Calculated properties

TaNb2Ga (P4/mmm, tetragonal)
functional: HSE06 hybrid DFT
formation energy per atom: -0.27 eV per atom

MoB2 (P6_3/mmc, hexagonal)
functional: r2SCAN meta-GGA
remark: without LO-TO splitting
ω_max(Γ): 912 1/cm

ordered GeS0.25Se0.25Te0.5 (R3m, rhombohedral)
functional: DFT (PBEsol)
bulk modulus B_0: 47 GPa

B1 ZnSe
functional: WC
DOS near E_F (about ±0.2 eV): 0.310 states/eV per atom
average v_F: 4.438 10⁵ m/s

Al5N2As2Sb (R3m, rhombohedral)
functional: HLE17
remark: doubtful
DOS near E_F (about ±0.2 eV): 0.056 states/eV per atom

α-Ti (P63/mmc), +1.5% shear strain between [11-20] and [1-100]
functional: WC
DOS near E_F (about ±0.2 eV): 1.173 states/eV per atom
average v_F: 2.628 10⁵ m/s

ScGaBi2S6 (Pm)
functional: HSE06 hybrid DFT
computed band gap: 1.76 eV

half-Heusler MgPtSn
functional: DFT-LDA
DOS near E_F (about ±0.2 eV): 0.419 states/eV per atom
average v_F: 9.768 10⁵ m/s
modulus of rigidity (Hill average): 36.15 GPa
modulus of elasticity (Hill average): 97.70 GPa
elastic stiffness c11: 155.3 GPa
elastic stiffness c12: 86.46 GPa

MgHg2ZnTe4 (P3m1), +2.25% shear strain between [11-20] and [0001]
functional: DFT (PBEsol)
E_strained − E_unstrained: 0.585 meV per atom
shearing stress (τ): 0.257 GPa

Mg3Ta2O8 (R-3m, rhombohedral)
functional: PET-OMAD-S+D3(BJ) (machine-learned potential)
elastic stiffness c44: 84.77 GPa
VRH Poisson's ratio: 0.311
polycrystalline longitudinal elastic wave velocity v_l: 5.742 km s⁻¹
transverse wave speed c_T in a polycrystalline solid: 3.004 km s⁻¹
Debye temperature derived from elastic moduli: 440.8 K

rutile NbO2 (P42/mnm)
functional: MACE-MPA-0 (machine-learned potential)
volume per atom: 12.2 Å³/atom
experiment: NbO2 (I41/a): volume = 11.72 Å³/atom (diffraction)

Ca2Pt2Sn (Immm, orthorhombic)
functional: HSE06 hybrid DFT
formation energy per atom: -1.00 eV per atom